DFT results

As measured, Cd4SiSe6 (Cc) has a volume of 25.83 Å³/atom (diffraction). r2SCAN+rVV10 gives Cd4SiSe6 (space group Cc) a volume of 26.0 Å^3/atom.
the RPA on the rivals' mixture (on r2SCAN's orbitals) predicts that Ti(CO3)2 (space group P21/c) has a RPA energy relative to competing phases of 115 meV per atom.
r2SCAN+rVV10 predicts that GeC6As2H18Cl4 (space group P21/c) has a self-trapped hole level depth of 3.06 eV and a hole self-trapping energy of 0.731 eV.
hybrid DFT (HSE06) predicts that Ge3TeSe2 (space group P3m1) has a calculated minimum vertical gap between the valence and conduction bands of 0.82 eV and a calculated band gap including spin-orbit coupling of 0.57 eV.
DFT-PBEsol predicts that Zr36CrGe17N18 (space group Amm2) has a formation energy from the elements of -1.29 eV atom⁻¹.
DFT (r2SCAN) gives LaMn16Rh15Si16 (space group Cm) a bulk modulus B of 140 GPa.
DFT (r2SCAN) gives the V2FeSi(211) surface (space group Ama2) a surface energy σ of 2.48 J/m^2.
derived from a search for surface states (r2SCAN) predicts that CdGaPS (space group R3m) has a surface band gap as a percentage of the bulk gap at the semi-local level of 100 %.